{"compound": "tetragonal bismuth oxyselenide", "space_group": "I4/mmm, no. 139", "system": "(101)-oriented surface, film thickness 7.4 Å", "method": "HSE06@PBE", "computed band gap [eV]": 2.60}
{"compound": "Mg3CdO4", "space_group": "Pm-3m", "method": "GGA-PBEsol", "shear modulus (Hill average) [GPa]": 90.05, "Young's modulus (Hill average) [GPa]": 226.2, "energy of mixing from MgO and CdO in the Fm-3m structure [meV/atom]": 125.9, "Poisson's ratio (Hill average)": 0.256, "longitudinal speed of sound in a polycrystal [km/s]": 7.506, "transverse speed of sound in a polycrystal [km/s]": 4.298}
{"compound": "wurtzite MgO", "space_group": "P63mc", "system": "(10-10) surface, 8.6 Å film", "method": "SevenNet-0 (machine-learned potential)", "surface energy [J/m²]": 1.26, "measured": "MgO (Fm-3m): mean surface energy 1.04 J/m² (powder, smoke particles, heat of solution)"}
{"compound": "tetragonal lead(IV) fluoride", "space_group": "I4/mmm, no. 139", "method": "r²SCAN+D3(BJ)", "remark": "doubtful", "hole mass (harmonic mean over directions) [m_e]": 3.593}
{"compound": "NbW2CN2", "space_group": "C2", "system": "(100) surface, 9.1 Å film", "method": "r²SCAN", "density of states within about 0.2 eV of the Fermi level [states/eV per atom]": 0.363}
{"compound": "rhombohedral chromic fluoride", "space_group": "R-3c, no. 167", "method": "r²SCAN", "largest spin moment on one atom [μB]": 2.860, "measured": "ordered moment 3 μB (rhombohedral VF3 type, for Cr, neutron diffraction)"}
{"compound": "trigonal TiSnS3Te", "space_group": "P3m1, no. 156", "system": "with -0.5% equibiaxial strain parallel to (0001) in the ordered crystal's frame", "method": "r²SCAN+rVV10", "density of states within about 0.4 eV of the Fermi level [states/eV per atom]": 0.179}
{"compound": "monoclinic ordered AlP0.75As0.25", "space_group": "Cm, no. 8", "system": "(010)-oriented surface, film thickness 5.9 Å", "method": "rSCAN", "electron affinity [eV]": 5.23}
{"compound": "CdMnTe2", "space_group": "P-3m1", "method": "GGA-PBE", "remark": "not the ground state; without LO-TO splitting", "highest zone-center phonon frequency [cm⁻¹]": 148}
{"compound": "orthorhombic MnFe3", "space_group": "Cmmm, no. 65", "method": "GGA-PBE", "density of states within about 0.4 eV of the Fermi level [states/eV per atom]": 1.105, "spin polarisation near the Fermi level [%]": 41.39, "largest spin moment on one atom [μB]": 2.297}
{"compound": "rhombohedral MgZnSn2O6", "space_group": "R3, no. 146", "system": "neutral zinc antisite on the tin site (ZnSn) (site 2 of 2), 40-site supercell", "method": "GGA-PBE", "computed widest gap near the Fermi level [eV]": 2.032, "computed gap between filled and empty levels [eV]": 0.037}
{"compound": "triclinic Ti6CN5", "space_group": "P-1, no. 2", "system": "boron substituting for nitrogen (BN) (site 1 of 3), 1/10 substitution", "method": "PET-MAD-S 1.6 (machine-learned potential)", "substitution energy [eV]": 2.47}
{"compound": "trigonal MoSSe", "space_group": "P-3m1, no. 164", "system": "ultrathin sheet, 1 ML", "method": "PBE+D3(BJ)", "mean distance to the nearest neighbour [Å]": 2.447, "height between the outermost atoms [Å]": 3.245, "lattice constant a [Å]": 3.217}
{"compound": "fluorite-type LaH2", "space_group": "Fm-3m", "method": "RPBE", "density of states within about 0.2 eV of the Fermi level [states/eV per atom]": 0.314, "mean Fermi velocity [10⁵ m/s]": 5.129}
{"compound": "rhombohedral Si2CGe", "space_group": "R3m, no. 160", "system": "neutral carbon antisite on the germanium site (CGe), pure-element reservoirs, 28-atom supercell", "method": "LDA", "remark": "doubtful: it includes the strain energy of another functional's geometry", "formation energy [eV]": -0.35}
{"compound": "cubic Ta2MoCo", "space_group": "Fm-3m, no. 225", "system": "(110)-oriented surface, film thickness 4.4 Å", "method": "EAM (force field)", "surface energy [J/m²]": 2.00}
{"compound": "monoclinic HfTiGeSi3", "space_group": "C2, no. 5", "system": "(100)-oriented surface, film thickness 8.6 Å", "method": "PET-OMat-S (machine-learned potential)", "surface energy [J/m²]": 1.52}
{"compound": "rhombohedral Sc2CSe", "space_group": "R3m, no. 160", "method": "GGA-PBE", "lattice constant a [Å]": 3.791, "lattice constant c [Å]": 20.64}
{"compound": "ThCr2Si2-type barium iron arsenide", "system": "(101)-oriented surface, film thickness 3.8 Å", "method": "GGA-PBE", "remark": "doubtful", "mean distance to the nearest neighbour [Å]": 2.464, "distance between the film's outermost nuclei [Å]": 3.097, "shortest distance between two atoms [Å]": 2.267}
{"compound": "hexagonal TaWS2Se2", "space_group": "P-6m2, no. 187", "system": "neutral tungsten vacancy (VW), 24-site supercell", "method": "LDA", "density of states within about 0.4 eV of the Fermi level [states/eV per atom]": 0.718}
{"compound": "orthorhombic Ga3Al2PSb4", "space_group": "Imm2, no. 44", "system": "(100)-oriented surface, film thickness 4.2 Å", "method": "GGA-PBE", "remark": "doubtful: it includes the strain energy of another functional's geometry", "surface energy [J/m²]": 0.42}
{"compound": "monoclinic Cd5HgS6", "space_group": "Cm, no. 8", "method": "Stillinger-Weber (force field)", "volume [Å³ per atom]": 24.9}
{"compound": "hafnium monosilicide", "system": "(001)-oriented film, around 8 angstroms thick, outermost hafnium swapped out for platinum", "method": "GGA-PBE", "mean distance to the nearest neighbour [Å]": 2.517, "height between the outermost atoms [Å]": 6.876, "distance from a replaced site to the nearest atom of the rest of the film [Å]": 2.371}
{"compound": "tetragonal ordered MgSe0.25Te0.75", "space_group": "P-4m2, no. 115", "system": "phosphorus substituting for selenium (PSe), 1/4 substitution", "method": "PW91", "remark": "doubtful: it includes the strain energy of another functional's geometry", "substitution energy [eV]": 2.61}
{"compound": "monoclinic TaMoS2Se2", "space_group": "Cm, no. 8", "system": "ultrathin sheet, 1 ML", "method": "LDA", "density of states within about 0.2 eV of the Fermi level [states/eV per atom]": 0.555}
{"compound": "L10 NiZn", "space_group": "P4/mmm", "method": "GGA-PBE", "lattice constant a [Å]": 2.709, "lattice constant c [Å]": 3.278, "density [g/cm³]": 8.563, "mean distance to the nearest neighbour [Å]": 2.521, "shortest distance between two atoms [Å]": 2.521, "measured": "a = 2.751, c = 3.211 Å (tetragonal)"}
{"compound": "tetragonal CaHfO2Te", "space_group": "I4mm, no. 107", "system": "(100)-oriented surface, film thickness 7.6 Å", "method": "HSEsol", "ionization potential [eV]": 3.48}
{"compound": "orthorhombic Pt3Au2Ag", "space_group": "Amm2, no. 38", "method": "PET-OMAD-S (machine-learned potential)", "lowest optical phonon at the zone centre (negative if imaginary) [cm⁻¹]": 47.04}
{"compound": "monoclinic ordered BiBr0.5I2.5", "space_group": "Cm, no. 8", "method": "r²SCAN+rVV10", "remark": "doubtful", "hole mass (harmonic mean over directions) [m_e]": 1.154}
{"compound": "CoTe2", "space_group": "P-3m1", "method": "r²SCAN", "computed band gap [eV]": 0.00, "measured": "CoTe2 (Pnnm): band gap 0 eV (a metal, no gap)"}
{"compound": "monoclinic CdSbS2Br", "space_group": "C2/m, no. 12", "method": "PET-MAD-S 1.6 (machine-learned potential)", "formation energy [eV per atom]": -0.70}
{"compound": "PdTe2", "space_group": "Pa-3", "method": "HSE", "computed band gap [eV]": 0.00, "measured": "PdTe2 (C6, P-3m1): band gap 0 eV (a metal, no gap)"}